compound & symmetry & case & theory & remark & result & measured \\
\hline
ThAl$_{2}$ & Fd$\bar{3}$m & Ni replacing Al (Ni$_{Al}$), 1 in 16 & r²SCAN & - & lattice constant a 7.988 Å; mean distance from the doped site to its 6 nearest neighbours 2.727 Å; change in volume per atom -1.759 % & - \\
Al$_{6}$PAs$_{5}$ & Cm & neutral As-site vacancy (V$_{As}$) (site 3 of 5), 24-atom cell, from the pure elements & PBE & - & formation energy 3.74 eV & - \\
HfTiS$_{2}$Se$_{2}$ & P2/m & 2D slab, 3 layers & r2SCAN+rVV10 & - & electron affinity 5.57 eV & - \\
NbSiC$_{2}$ & P3m1 & Ga replacing Si (Ga$_{Si}$) (site 2 of 2), 25% Ga & LDA & doubtful & lattice constant c 10.88 Å; mean distance from the doped site to its 4 nearest neighbours 2.015 Å; change in volume per atom 2.737 % & - \\
In$_{3}$Ga$_{2}$P$_{3}$As$_{2}$ & R3m & (11$\bar{2}$0) facet, 8.2 Å film & PBE+D3(BJ) & - & computed band gap 1.20 eV & - \\
MgO & Fm-3m & - & PBEsol & - & volume 9.4 Å³ per atom & volume 9.33 Å³/atom (298 K, diffraction) \\
Li3Ga2 & R-3m & (0001) surface, 13.8 Å film & revPBE & - & computed band gap 0.00 eV & - \\
Ga$_{3}$AlAs$_{2}$Sb$_{2}$ & P3m1 & neutral Ga-site vacancy (V$_{Ga}$) (next to 1 As and 3 Sb), 32-atom cell & PBEsol & doubtful & density of states within about 0.4 eV of the Fermi level 0.196 states/eV per atom & - \\